Calculated properties

| formula | case | theory | remark | result | experimental value |
|---|---|---|---|---|---|
| Gd-doped layered hexagonal GaN (8.33% of cation sites, layers held flat) | clamped to the wurtzite phase's (0001) plane at -2% biaxial strain, one quasi-random Ga44Gd4N48 cell | DFT (LDA) | not checked against measurements | a lattice parameter 3.145 angstrom; lattice constant c 5.596 angstrom | - |
| Sr5Ti4O13 in the Ruddlesden-Popper structure | (001) film clamped to the lattice of SrRuO3, space group Cc, the ideal Ruddlesden-Popper cell's axes a ≤ b | DFT (PBEsol) | not checked against measurements; its symmetry isn't settled | unit cell parameter a 3.900 angstrom; lattice constant b 3.900 angstrom; lattice parameter c 35.733 angstrom; V_f.u. 271.76 Å³; mean angle subtended at a shared anion by adjacent octahedral cations 174.8 degrees | - |
| Ge-doped polar orthorhombic (Pca2_1) ZrO2 with Ge on 3.12% of the cation sites and uncompensated vacancies on 1.56% of the O sites | stress-free, one quasi-random Zr31GeO63 cell | r²SCAN+rVV10 | not checked against measurements | a lattice parameter 5.279 angstrom; b 5.053 angstrom; lattice constant c 5.095 angstrom | - |
| epsilon-Au3In | with the a axis shorter than b | RPBE | - | unit-cell parameter a 4.8147 angstrom; lattice constant b 6.1138 angstrom; lattice parameter c 5.3165 angstrom | a = 4.746, b = 5.864, c = 5.168 Å (diffraction, on the paper's own axes) |
| Ca/Si co-doped rocksalt GaN with 8.33% Ca and 8.33% Si on the cation sites | stress-free, one quasi-random Ga40Ca4Si4N48 cell | DFT (LDA) | not checked against measurements | a lattice parameter 4.228 angstrom | - |
| Ta/N co-substituted polar orthorhombic ZrO2, Ta at 3.12% of the cation sublattice and N at 1.56% of the anion sublattice | stress-free, one quasi-random Zr31TaO63N cell | hybrid DFT (HSE06) | not checked against measurements | a lattice parameter 5.266 angstrom; b 5.052 angstrom; lattice constant c 5.081 angstrom | - |
| gadolinium-doped AlN, rocksalt phase, doping level 4.17% of cation sites | stress-free, one quasi-random Al46Gd2N48 cell | r²SCAN+rVV10 | not checked against measurements | a lattice parameter 4.093 angstrom | - |
| rutile cell of 8 TiO2 formula units in which zirconium replaces 1 of the titanium atoms | stress-free, space group C2/m, the ideal rutile cell's axes a ≤ b | DFT (LDA) | not checked against measurements | unit cell parameter a 4.589 angstrom; lattice constant b 4.589 angstrom; lattice parameter c 2.960 angstrom; V_f.u. 31.17 Å³; max(abs(α − 90°), abs(β − 90°), abs(γ − 90°)) 0.5 degrees | - |
| rutile-type TiO2 with 1 La on the Ti sublattice and 1 Cl on the O sublattice per 8-formula-unit cell | lowest arrangement found, stress-free, space group Imm2, the ideal rutile cell's axes a ≤ b | DFT (LDA) | not checked against measurements | unit cell parameter a 4.840 angstrom; lattice constant b 4.840 angstrom; lattice parameter c 3.021 angstrom; V_f.u. 35.08 Å³; max(abs(α − 90°), abs(β − 90°), abs(γ − 90°)) 7.5 degrees | - |
| wurtzite Al0.75Sc0.25N with substitutional Si (2.08% of cations) and substitutional C (2.08% of anions) | stress-free, one quasi-random Al35Sc12SiCN47 cell | DFT (r2SCAN) | not checked against measurements | a lattice parameter 3.224 angstrom; lattice constant c 5.008 angstrom | - |
| layered hexagonal (held flat) AlN with Gd on 8.33% of the cation sites | clamped to the wurtzite phase's (0001) plane at 0% biaxial strain, one quasi-random Al44Gd4N48 cell | DFT (PBEsol) | not checked against measurements | a lattice parameter 3.176 angstrom; lattice constant c 4.541 angstrom | - |
| rock salt GaN with Sc on 66.7% of the cation sites | stress-free, one quasi-random Sc32Ga16N48 cell | DFT (LDA) | - | a lattice parameter 4.359 angstrom | - |
| Be-doped polar orthorhombic Hf0.5Zr0.5O2 (Pca2₁) with Be on 3.12% of cation sites and charge-compensating vacancies on 1.56% of O sites | (001) film at 0% biaxial strain, one quasi-random Zr16Hf15BeO63 cell | DFT (r2SCAN) | not checked against measurements | a lattice parameter 5.261 angstrom; b 5.049 angstrom; lattice constant c 5.096 angstrom | - |
| perovskite-type SrHfO3 in which silicon replaces 1 of the hafnium atoms in 8 formula units | stress-free, space group R-3, pseudocubic axes a ≤ b ≤ c | r²SCAN+rVV10 | not checked against measurements | unit cell parameter a 4.025 angstrom; lattice constant b 4.025 angstrom; lattice parameter c 4.025 angstrom; V_f.u. 65.22 Å³; mean angle subtended at a shared anion by adjacent octahedral cations 161.7 degrees; max(abs(α − 90°), abs(β − 90°), abs(γ − 90°)) 0.1 degrees | - |
| Be-doped wurtzite ZnO with Be on 8.33% of cation sites | stress-free, one quasi-random Zn44Be4O48 cell | DFT (r2SCAN) | not checked against measurements | a lattice parameter 3.188 angstrom; lattice constant c 5.138 angstrom | - |
| polar orthorhombic (Pca21) HfO2 with La on 3.12% of the cation sites, Sc on 3.12% of the cation sites and compensating vacancies on 1.56% of the O sites | stress-free, one quasi-random Hf30LaScO63 cell | r²SCAN+rVV10 | not checked against measurements | a lattice parameter 5.241 angstrom; b 5.024 angstrom; lattice constant c 5.067 angstrom | - |